First-principles data

We ran PET-OMat-S (machine-learned potential) on γ-Si3N4 (Fd-3m) and found that its Vickers hardness (empirical estimate) is 37.59 GPa, its longitudinal speed of sound in a polycrystal is 12.68 km/s, its transverse speed of sound in a polycrystal is 7.942 km/s and its elastic Debye temperature is 1279 K. When Si3N4 (Fd-3m) is measured, the Vickers hardness is 35 GPa, the longitudinal speed of sound is 12.55 km/s (cubic spinel (gamma), ceramic, Brillouin scattering) and the transverse speed of sound is 7.84 km/s (cubic spinel (gamma), ceramic, Brillouin scattering). When Si3N4 (amorphous) is measured, the Debye temperature is 985 K.
When B31 nickel monosilicide is calculated with GGA-PBE, the lowest optical phonon at the zone centre (negative if imaginary) is 151.0 cm⁻¹.